First-principles data

crystal; symmetry; case; measured; functional; remark; result
Zr2Pt3Se10; P-3m1; -; -; PET-OMat-S (machine-learned potential); doubtful: it includes the strain energy of another functional's geometry; formation energy per atom -0.76 eV atom⁻¹
Pd4Au3Ag2Sn3; P-3m1; -1.2% biaxial strain in the (11-20) plane; -; DFT (r2SCAN); -; "average DOS within approximately ±0.4 eV of the Fermi level 0.371 states/eV per atom; elastic strain energy 2.307 meV atom⁻¹; half-trace of the in-plane stress tensor (compression negative) -1.806 GPa"
CdZnTe2; P-4m2; -; -; DFT (PBEsol); -; formation energy per atom -0.38 eV atom⁻¹
α-Zr; P63/mmc; -; -; SevenNet-0 (machine-learned potential); -; minimum optical phonon frequency ω_min at the Γ point (imaginary modes negative) 57.42 1/cm
WP; P63/mmc; at 2.5 GPa, started as wurtzite; -; LDA (VWN); -; "average DOS within approximately ±0.2 eV of the Fermi level 0.926 states/eV per atom; ⟨vF⟩ 4.205 10⁵ m/s"
hexagonal H2CdO2; -; -; bulk modulus 37.6 GPa (powder, 300 K, X-ray diffraction in a diamond anvil cell); r2SCAN+D4; -; bulk modulus B 55 GPa
H2CdSiO4; Pm; -; -; DFT (PBEsol); -; average distance from the Si site to its 6 nearest neighbors 1.836 Å
Bi2Sb2Se3STe2; Cm; -; -; r2SCAN+rVV10; -; effective mass of electrons 0.15 m₀
WO3; P4/nmm; -2% biaxial strain in the (001) plane; -; DFT-LDA; -; "elastic strain energy 17.29 meV atom⁻¹; half-trace of the in-plane stress tensor (compression negative) -9.471 GPa"
PtCoSe2; R-3m; -; -; DFT (PBE); -; mean atomic volume 18.4 Å³ per atom
LuAlO3; R-3; -; -; HSE03; -; theoretical VBM–CBM gap 6.46 eV
LiCdGa2; P2/m; -; -; DFT-LDA; -; average DOS within approximately ±0.4 eV of the Fermi level 0.338 states/eV per atom